rVV10 run on BiPTe2I2 (Pm) finished: V/N = 35.8 Å3/atom
HISS run on MgAg2SiSe4 (I-42m, #121) finished: V/N = 25.1 Å3/atom
BEEF-vdW run on Tl2Ga2SSe3 (R3m, #160) finished: V/N = 30.0 Å3/atom
DFT-HSE06 run on Rb2K2BeAs2 (R-3m, #166) finished: V/N = 36.9 Å3/atom
PET-OMat-S (machine-learned potential) run on SrRu2SiP (I4mm, #107) finished: V/N = 18.2 Å3/atom
AM05 run on ReMo2Mn (F-43m, #216) (remark: not the ground state) finished: V/N = 14.2 Å3/atom
MS2 run on CrNi (P4/mmm) finished: V/N = 10.6 Å3/atom
DFT-PBEsol run on Cd2Sn2AsP3 (C2, #5) finished: V/N = 25.7 Å3/atom
SevenNet-0 (machine-learned potential) run on CaLaPd2As2 (P-3m1) finished: V/N = 22.2 Å3/atom
r2SCAN-L run on In3WTe2 (I4/mmm, #139) finished: V/N = 29.0 Å3/atom
vdW-DF2 run on cubic Lu2Ge2O7 finished: V/N = 11.7 Å3/atom [measured: Lu2Ge2O7 (P41212): volume = 12.43 Å³/atom (diffraction)]
BEEF-vdW run on SrCaPd2Au8 (Imm2, #44) finished: V/N = 21.7 Å3/atom